Computed values

formula & space group & method & result & expt. \\
\hline
KNdP4O12 (potassium neodymium tetraphosphate) & C2/c & DFT-r2SCAN & volume 13.7 Å³/atom & volume = 13.55 Å³/atom (diffraction) \\
Ti10CSb6 & P-31m & DFT-r2SCAN & permittivity at 633 nm (ε1) 2.8; permittivity at 633 nm (ε2) 18 & - \\
Ce2AtBr5 & Pm & r2SCAN+U & formation energy -2.10 eV/atom & - \\
C20H8CoN6S8 & P-1 & r2SCAN+rVV10 & other spins edge below the valence band top 0.02 eV; other spins edge above the conduction band bottom 0.08 eV & - \\
K2RhO3 & P63/mcm & DFT-r2SCAN & mean Bader charge (K) 0.83 e; mean Bader charge (Rh) 1.48 e; mean Bader charge (O) -1.05 e & - \\
MnBi4Te7 & C2/m & r2SCAN+rVV10 & elastic constant (C11) 51.8 GPa; elastic constant (C12) 26.0 GPa; elastic constant (C13) 18.6 GPa; elastic constant (C22) 66.8 GPa; elastic constant (C23) 16.0 GPa; elastic constant (C33) 53.2 GPa & - \\
C26H24Cl6N2O2Pt & P-1 & r2SCAN+rVV10 & electrons per atom (filled shells, C 2p) 2.8; band centre from the valence band top (filled shells, C 2p) -4.95 eV; electrons per atom (filled shells, O 2p) 5.0; band centre from the valence band top (filled shells, O 2p) -4.34 eV; electrons per atom (filled shells, Cl 3p) 5.4; band centre from the valence band top (filled shells, Cl 3p) -1.85 eV & - \\
Zn8Au2Hf & Immm & DFT-r2SCAN & plasma frequency 4.24 eV; rms Fermi velocity 6.42 ×10⁵ m/s; resistivity times mean free path 19.8 ×10⁻¹⁶ Ω m²; lowest plasma frequency 3.25 eV; highest plasma frequency 5.51 eV; resistivity times mean free path along best axis 12.5 ×10⁻¹⁶ Ω m² & - \\
Y2PdS & Cmcm & DFT-r2SCAN & absorption of a small sphere in water (400 to 700 nm) 25 μm²/μm³; absorption of a small sphere in water (700 to 1350 nm) 9.5 μm²/μm³ & - \\
SrBi2PuO8 & Cmmm & DFT-r2SCAN & formation energy -1.94 eV/atom & - \\
C16H17ClN4OS & P-1 & r2SCAN+rVV10 & nearest neighbours (H–N) 1.03 Å; nearest neighbours (C–H) 1.08 Å; nearest neighbours (C–N) 1.16 Å; nearest neighbours (C–O) 1.25 Å; nearest neighbours (C–C) 1.38 Å; nearest neighbours (C–S) 1.69 Å & - \\
PuMgAgCl6 & P-31c & r2SCAN+U & site moments (Pu) 4.72 μB & - \\